DFT results

1. Pt3NiSi4 (010) surface (space group P2_1/m, No. 11), 7.1 Å thick: DFT-PBEsol specific surface energy 1.78 J m⁻²
2. In2Ga2AlAs5 (100) surface (space group Imm2, No. 44), 8.2 Å thick: DFT-PBE IP 4.78 eV
3. GaAl2BN4 (space group Fmm2), neutral B-on-Ga antisite, 32-atom cell: DFT-PBE mean radial shift ⟨Δr⟩ of the defect's first neighbours (negative if inward) -0.278 angstrom, maximum change in position of a host atom 0.455 angstrom
4. NaYSe2 (space group R-3m, No. 166): DFT-PBEsol mean high-frequency relative permittivity 6.208, isotropically averaged refractive index n(λ → ∞) 2.492, linear birefringence (e-ray index minus o-ray index) -0.351
5. La2Mg7Cd (space group C222): DFT-PBEsol average distance from Mg to its 5 nearest neighbors 2.960 angstrom
6. SrHfSb2Te2 (space group Pmm2, No. 25), biaxially strained by -0.75% in the ordered crystal's own (100) plane: DFT-PBEsol length of lattice vector a 4.193 angstrom, lattice parameter b 4.242 angstrom, c-axis length 9.208 angstrom
7. La3ScCo4Te4 (space group P-43m, No. 215): DFT-PBEsol conduction-band effective mass 0.64 m₀
8. Sn2SiGe3 (space group P3m1), neutral Ge interstitial, 24-atom cell, from the pure elements: DFT (LDA) (remark: doubtful: it includes the strain energy of another functional's geometry) ΔEf 2.32 eV
9. Al2CTe (11-20) surface (space group R3m, No. 160), 5.5 Å thick: HSE06@PBE calculated band gap 0.90 eV
10. Zn2GeP2Cl2 (space group C2, No. 5), ultrathin sheet, 1L: HSE06@PBE (remark: doubtful) electron affinity 3.48 eV
11. RuB2 (space group Pmmn), (100) surface, 4.3 Å film: optB88-vdW E_vac − EF 5.13 eV
12. WSeTe (space group P-6m2, No. 187), Sc substituting for W (ScW) (next to 6 Se), 1 out of 8: rev-vdW-DF2 length of lattice vector a 3.474 angstrom, c-axis length 13.39 angstrom, average bond length at the dopant site (6 nearest neighbors) 2.655 angstrom, volumetric strain based on volume per atom 1.745 %
13. Cd3S2Se (space group P-3m1, No. 164), Bi substituting for S (BiS), Bi doping level: 25%: DFT (LDA) electronic density of states near the Fermi level (within about 0.4 eV) 0.160 states/eV per atom
14. NaSbTe2 (space group P3m1), (11-20) surface, 15.6 Å film: DFT-PBEsol (remark: doubtful: the cells may differ in a second way, such as a distortion that only some of them made, so their differences needn't come from the stated change) electron affinity 4.24 eV
15. Pb4Te3Se (space group Pm-3m): GFN1-xTB (tight binding) bulk modulus 95 GPa
16. MoSeTe (space group C2/m): rev-vdW-DF2 formation energy from the elements -0.44 eV per atom
17. MgHf2O5 (001) surface (space group Cmcm, No. 63), 15.5 Å thick: rSCAN IP 5.71 eV
18. Fe2Ni4LiZnAl4 (space group Pm): MACE-MPA-0 (machine-learned potential) volume per atom 12.0 Å³/atom
19. Mg3ZnO4 (space group Cmmm), neutral Mg vacancy (site 1 of 2), 32-atom cell: DFT-r2SCAN total magnetic moment per cell 1.999 Bohr magnetons, maximum local spin moment 0.231 Bohr magnetons
20. Rb2PdTe2 (100) surface (space group Immm, No. 71), 6.0 Å thick: PET-OMat-S (machine-learned potential) specific surface energy 0.42 J m⁻²
21. GaAlO3 (space group R-3), neutral Al-on-Ga antisite, 40-atom cell, from the pure elements: DFT (LDA) (remark: doubtful: it includes the strain energy of another functional's geometry) ΔEf -3.00 eV
22. MnP-type NiSi (space group Pnma), (110) surface, 5.6 Å film: r2SCAN+rVV10 E_vac − EF 4.73 eV; vs experiment: NiSi (Pnma): work function 4.84 eV (approximate value)
23. 3C-GaP (110) surface, 11.7 Å thick: DFT-PBEsol calculated band gap 1.07 eV; vs experiment: bulk GaP (F-43m): band gap 2.2 eV
24. Sn2SSeTe2 (space group P3m1), neutral Sn-on-Te antisite (site 2 of 2), 24-atom cell: PBE+D3(BJ) electronic density of states near the Fermi level (within about 0.4 eV) 0.445 states/eV per atom
25. rucklidgeite (PbBi2Te4), ultrathin sheet, 2 layers thick: DFT (LDA) calculated band gap 0.55 eV; vs experiment: PbBi2Te4 (R-3m): band gap 0.23 eV (an indirect gap, at 17 K, by angle-resolved photoemission, on a single crystal)
26. SnMgTiTe4, sheet: DFT-PBE length of lattice vector a 4.108 angstrom, thickness between the outermost atoms 11.10 angstrom
27. VNiSi (space group F-43m, No. 216): optB88-vdW calculated band gap 0.00 eV
28. SnSiGe2 (11-20) surface (space group R3m, No. 160), d_slab = 6.2 Å, hydrogen termination: DFT-PBEsol calculated smallest direct gap 1.372 eV
29. Al2ClF5 (space group I4/mmm, No. 139): DFT-r2SCAN formation energy from the elements -3.40 eV per atom
30. RuNi2Si6 (space group Immm, No. 71): PET-OMat-S (machine-learned potential) minimum optical phonon frequency ω_min at the Γ point (imaginary modes negative) 109.6 cm⁻¹
31. demicheleite-(I) (BiSI) (space group Pnma), Se substituting for S, 1 in 8: MACE-MPA-0 (machine-learned potential) (remark: doubtful: it includes the strain energy of another functional's geometry) substitution energy -0.02 eV
32. In2AlP2As (space group Cm), (010) surface, 8.2 Å film: DFT-r2SCAN IP 5.52 eV